{"compound": "CuIr", "space_group": "P4/mmm", "method": "DFT-PBEsol", "θ_D from elastic constants [K]": 319.1}
{"compound": "SrAl2TiO6", "space_group": "I-42m", "method": "DFT-PBEsol", "orientationally averaged effective hole mass (harmonic average) [m_0]": 1.012}
{"compound": "MgHfAs2", "space_group": "R-3m", "method": "DFT (LDA)", "D_calc [g cm⁻³]": 7.483, "mean distance to the closest neighbouring atom [Å]": 2.686, "unit cell dimension a [Å]": 3.776, "cell length c [Å]": 19.02, "average of the 6 shortest interatomic distances from the As site [Å]": 2.695}
{"compound": "ordered AlTe0.5Se0.5", "system": "two-dimensional structure", "method": "DFT-r2SCAN", "remark": "doubtful", "CBM depth below vacuum [eV]": 3.6}
{"compound": "KLaZr2O6", "space_group": "P4/mmm", "system": "using the KLaTi2O6 cell parameters", "method": "PBEsol+U", "remark": "without LO-TO splitting", "maximum zone-center phonon frequency (no LO-TO splitting) [cm^-1]": 1013}
{"compound": "In4TeSe2S", "space_group": "P3m1", "method": "PET-OMat-S+D3(BJ) (machine-learned potential)", "second-order elastic constant C44 [GPa]": 8.32, "isotropic Poisson ratio (VRH)": 0.295}
{"compound": "GeGa2Sb2Se7", "space_group": "P3m1", "method": "r2SCAN+rVV10", "theoretical E_g (direct) [eV]": 0.569}
{"compound": "In4BP3Sb2", "space_group": "R3m", "method": "DFT-PBEsol", "V/N [Å3/atom]": 26}
{"compound": "Se", "space_group": "P3121", "method": "AM05", "theoretical E_g (direct) [eV]": 0.770, "observed": "smallest direct gap 1.95 eV (at an unstated temperature)"}
{"compound": "SiSSe", "space_group": "P3m1", "method": "PET-OMat-S+D3(BJ) (machine-learned potential)", "lowest optical phonon frequency at Γ (imaginary shown as negative) [cm^-1]": 175.8}
{"compound": "RbNaNiF4", "space_group": "I4mm", "system": "using the KNaNiF4 cell parameters", "method": "DFT-PBEsol", "mean distance to the closest neighbouring atom [Å]": 2.105, "average of the 9 shortest interatomic distances from the Rb site [Å]": 2.761}
{"compound": "ordered Ge0.5Si0.5P", "space_group": "Cm", "method": "DFT-PBEsol", "unit cell dimension a [Å]": 6.515, "b [Å]": 3.453, "cell length c [Å]": 6.535, "D_calc [g cm⁻³]": 4.079, "mean distance to the closest neighbouring atom [Å]": 2.345, "β (conventional cell) [°]": 115.7}